crystal  symmetry  case  functional  remark  result  measured
(111) α-AuTi₃ surface  Pm-3m, No. 221  11.6 Å thick  EAM (force field)  -  surface energy γ 1.12 J m-2  -
monoclinic Mg₅HgSTeSe₄  Cm, No. 8  -  MACE-MPA-0 (machine-learned potential)  -  mean atomic volume 28.3 Å^3/atom  -
monoclinic Sc₂AlGaO₆  Cm, No. 8  -  PBE  -  effective mass of electrons 0.52 m_e  -
rhombohedral ScGeSbTe₄  R3m, No. 160  Bi substitutional on Te (Bi_Te) (next to 3 Sc), 1 out of 16  rev-vdW-DF2  -  a-axis lattice constant 4.176 angstrom; cell length c 41.31 angstrom; mean dopant-site bond length (CN = 3) 2.973 angstrom; relative variation of the volume per atom -0.853 %  -
monoclinic Cd₂Zn₂S₃Se  Pm, No. 6  neutral S monovacancy (V_S) (site 1 of 3), 32-site supercell  r2SCAN  -  average outward breathing displacement of the defect's nearest neighbours -0.294 angstrom; maximum host-atom displacement 0.642 angstrom  -
trigonal lanthanum yttrium oxide (LaYO₃)  P3m1, No. 156  (11-20)-oriented surface, 5.7 Å thick  HSE06@PBE  -  ionization energy 5.03 eV  -
(11-20) hexagonal PbSiC₂ surface  P6₃mc, No. 186  3.4 Å thick  PBE  -  mean nearest-neighbour distance 1.876 angstrom; slab thickness between the outermost nuclei 1.664 angstrom; shortest nearest-neighbor distance 1.765 angstrom  -
NaI  Fm-3m  -  SevenNet-0+D3(BJ) (machine-learned potential)  -  mean atomic volume 31.7 Å^3/atom  volume 33.90 Å³/atom (diffraction)
monoclinic Ge₂BiSbTeSe₄  Cm, No. 8  -  LDA  doubtful: the cell and its end members may not have kept one structure  mixing energy relative to Ge₂BiSbTe₅ and Ge₂BiSbSe₅ in the Cm structure 12.28 meV/atom  -
tetragonal Sr₂HfZrO₆  I4/m, No. 87  -  LDA  -  effective mass of electrons 0.65 m_e  -
orthorhombic zinc silicate (Zn₂SiO₄)  Pbam, No. 55  (010)-oriented surface, 9.4 Å thick  PBE0  -  calculated VBM–CBM gap 4.59 eV  bulk Zn2SiO4 (willemite, R-3): band gap 5.4 eV
monoclinic magnesium metatitanate (MgTiO₃)  C2/m, No. 12  (001)-oriented surface, 11.8 Å thick  PBE  -  EA 5.56 eV  -
(11-20) trigonal ordered HgSe₀.₅Te₀.₅ surface  P3m1, No. 156  4.6 Å thick  WC  -  calculated VBM–CBM gap 1.73 eV  -
monoclinic VSnSe₄  C2/m, No. 12  2D sheet, 1 layer thick  PBE+D3(BJ)  -  ΔE_f -0.33 eV atom⁻¹  -
B27 titanium monosilicide  -  Ta substitutional on Ti (Ta_Ti), with 25% tantalum  PBE  -  a-axis lattice constant 6.511 angstrom; unit cell dimension b 3.672 angstrom; cell length c 5.017 angstrom; mean dopant-site bond length (CN = 7) 2.652 angstrom; relative variation of the volume per atom 0.570 %  -
(100) tetragonal Ag₂InGaSe₄ surface  I-4, No. 82  6.0 Å thick  r2SCAN  -  mean nearest-neighbour distance 2.431 angstrom; slab thickness between the outermost nuclei 6.149 angstrom; shortest nearest-neighbor distance 2.277 angstrom  -
CsKSnCl6  F-43m  -  PBEsol  -  D_calc 3.188 g/cm³; mean nearest-neighbour distance 2.702 angstrom; a-axis lattice constant 10.16 angstrom; Cs–neighbour distance averaged over the 12 closest atoms 3.593 angstrom; K–neighbour distance averaged over the 12 closest atoms 3.593 angstrom  -
orthorhombic zirconium dioxide (ZrO₂)  Pnma, No. 62  N substitutional on O (N_O) (3-fold site), with 6.25% nitrogen  PBEsol  -  total spin moment m_s of the cell 0.999 μB  -
monoclinic In₃AsP₂  Cc, No. 9  -  GFN1-xTB (tight binding)  -  compression modulus 62 GPa  -
rhombohedral AlB₃SbAs₃  R3m, No. 160  -  PBEsol+D3  doubtful: it includes the strain energy of another functional's geometry  mixing energy relative to AlB₃Sb₄ and AlB₃As₄ in the P-43m structure 35.20 meV/atom  -
(11-20) trigonal MnFePt surface  P3m1, No. 156  6.4 Å thick  LDA  doubtful  work function Φ 5.06 eV  -
(110) monoclinic ordered TiSi₀.₅Ge₀.₅ surface  P2/m, No. 10  6.8 Å thick  PBE  -  mean nearest-neighbour distance 2.590 angstrom; slab thickness between the outermost nuclei 5.122 angstrom; shortest nearest-neighbor distance 2.524 angstrom  -
monoclinic ordered Ge₀.₅Si₀.₅P  Cm, No. 8  2D sheet, 1 layer thick  PBE+D3  doubtful  EA 3.78 eV  -
hexagonal V₄SnGe₃H₄  P-6m2, No. 187  -  PBEsol  -  density of states N(E) averaged over approximately E_F ± 0.4 eV 0.488 states/eV per atom; mixing energy relative to VSnH and VGeH in the P-6m2 structure 25.07 meV/atom  -